Simulation summary

At the r2SCAN+D3(BJ) level, monoclinic hafnium titanium selenide HfTiSe₄ (space group C2/m, #12) shows a mean interlayer spacing ⟨d⟩ of 6.112 Å. According to PET-MAD-S 1.6 (machine-learned potential), a neutral N interstitial in ScPd5In2 (space group I4/mmm) (32-atom cell, from the pure elements) has a defect formation energy of 0.6 eV. At the DFT-r2SCAN level, a film, in (100) orientation, of YMnSiN (~7 Å thick, indexed on the ordered crystal's axes, outermost Mn replaced by Co) (remark: doubtful) shows a work function of 3.6 eV. At the vdW-DF level, a neutral Li vacancy defect (next to 4 Ga and 4 Li) in cubic Li₂RhGa intermetallic (space group F4̄3m, #216) (32-atom cell, μi = μi(pure element)) (remark: doubtful: it includes the strain energy of another functional's geometry) shows a defect formation energy of 0.7 eV. At the EV93 level, a (010) slab of orthorhombic potassium nickel sulfide K₂Ni₃S₄ (space group Fddd, #70) (5.0 Å thick film) shows a total magnetic moment per atom of 0.2 μB/atom. According to DFT-r2SCAN, monoclinic Mg₇Zn₂Al₂ intermetallic (space group C2/m, #12) has a cell volume per atom of 20 Å^3/atom. According to DFT-r2SCAN, hexagonal gadolinium antimonide Gd₅Sb₃ (space group P6₃/mcm, #193) has a density of states N(E) averaged over approximately EF ± 0.4 eV of 0.611 states/eV per atom, a spin polarization around the Fermi energy of 2.74 % and a maximum atom-resolved spin moment of 7.724 μB. At the DFT-HSE06 level, Ag substituting for Sc (15-fold site) in Sc5Ge3 (space group P63/mcm) (1 in 20) shows a substitutional energy of 1.9 eV. At the DFT (LDA) level, monoclinic niobium platinum sulfide NbPtS₄ (space group P2/m, #10) shows a density of states N(E) averaged over approximately EF ± 0.4 eV of 0.521 states/eV per atom. At the r2SCAN+D3(BJ) level, a (100) slab of tetragonal beryllium zinc telluride BeZn₃Te₄ (space group I4̄2m, #121) (6.0 Å thick film) shows an ionization potential (IP) of 5.4 eV. At the DFT (LDA) level, a Fe-on-Zn substitution (site 1 of 2) in monoclinic cadmium zinc selenide Cd₂Zn₃Se₅ (space group Cm, #8) (1 of 9 replaced) (remark: doubtful: the moment doesn't fit the electron count, so bands are partly filled on this k-mesh) shows a total spin moment per cell of 4.111 μB and a maximum atom-resolved spin moment of 3.425 μB. According to AM05, tetragonal scandium zirconium selenide Sc₆ZrSe₈ (space group I4/mmm, #139) has a density of states N(E) averaged over approximately EF ± 0.4 eV of 0.580 states/eV per atom. When MnC2O6 (C2/c) is measured, the volume is 14.68 Å³/atom (diffraction). At the rVV10 level, rhombohedral MnC₂O₆ (space group R3̄, #148) shows a cell volume per atom of 10 Å^3/atom. At the DFT (LDA) level, a (100) slab of tetragonal MgSO₄ (space group I4̄, #82) (5.2 Å thick film) (remark: doubtful: it includes the strain energy of another functional's geometry) shows a surface energy per unit area of 0.3 J m⁻². According to DFT-HSE06, a neutral O vacancy defect (3-fold site) in rhombohedral nickel bismuth platinum oxide NiBi₂PtO₆ (space group R3, #146) (30 atoms/cell) has a computed largest Eg near the Fermi energy of 1.973 eV, a computed E_LUMO − E_HOMO of 1.973 eV, a total spin moment per cell of 6 μB and a maximum atom-resolved spin moment of 1.731 μB. According to PET-OMAD-S (machine-learned potential), Zr substituting for Pt in Pt2B (space group P63/mmc) (1 in 16) has a substitutional energy of -1.5 eV.